Formula, Space group, System, Theory, Remark, m_e* [m_0], measured
GeSb₂Se₄, R3m, -, AM05, doubtful: the gap is so narrow that the bands may be inverted, 0.16, -
AsMg₆P₃, R3̄m, -, PW91, -, 0.30, -
KNa₃O₆Te₂, P3̄, -, DFT-r2SCAN, -, 1.46, -
rhombohedral Bi₂Se₃, -, "atomically thin sheet, 2 layers", rev-vdW-DF2, -, 0.10, -
Ge₂O₈SiSn, Imm2, -, DFT-PBE, -, 0.25, -
MoSeTe, Cm, -, DFT (LDA), doubtful, 0.53, -
BrClN₂Ti₂, R3m, -, PBE+D3(BJ), -, 1.37, -
gamma-InSe, R3m, -, r2SCAN+D3(BJ), -, 0.12, electron mass 0.141 m_e (in the basal plane)